DFT results

As1 F6 Na1 in R3, rhombohedral / r2SCAN / V/N 15.2 Å³ per atom
ilmenite-type MgSnO<sub>3</sub> in R-3, rhombohedral / r2SCAN / V/N 11.3 Å³ per atom
Ge1 Si1 in P6<sub>3</sub>mc, hexagonal / HSE06 / V/N 21.4 Å³ per atom
Co2 Na1 O4 Y1 in P4/mmm, tetragonal / r2SCAN / V/N 11.3 Å³ per atom
KLa5Ti5O18 in R3 / r2SCAN / V/N 12.2 Å³ per atom
Sc5Tl3 in I4/mcm / r2SCAN / V/N 23.7 Å³ per atom
Br6 S1 Zn4 in F-43m, cubic / r2SCAN+rVV10 / V/N 29.6 Å³ per atom
Cu1 Te2 Zr1 in Pm, monoclinic / r2SCAN / V/N 25.6 Å³ per atom
Cs1 Cu1 Te1 in P6<sub>3</sub>/mmc, hexagonal / r2SCAN+rVV10 / V/N 32.8 Å³ per atom
Li2 Mo1 O6 Te1 in R3, rhombohedral / r2SCAN / V/N 11.8 Å³ per atom [experiment: Li2 Mo1 O6 Te1 (P21/c): volume 12.17 Å³/atom (293 K, diffraction)]
H3 Ir1 Y1 in Pm-3m, cubic / PBEsol / V/N 9.7 Å³ per atom
Sc1 Te6 Tm3 in C2/m, monoclinic / r2SCAN / V/N 32.6 Å³ per atom
As4 Mg5 Sr1 in P-3m1, trigonal / r2SCAN+rVV10 / V/N 22.9 Å³ per atom
Ba8 S16 Si1 Ti3 in Pm, monoclinic / r2SCAN / V/N 28.2 Å³ per atom
Ge3 I5 La6 in C2/m, monoclinic / r2SCAN+rVV10 / V/N 36.2 Å³ per atom [experiment: volume 35.78 Å³/atom (diffraction)]
ZnSi2C4 in R-3m / r2SCAN / V/N 19.9 Å³ per atom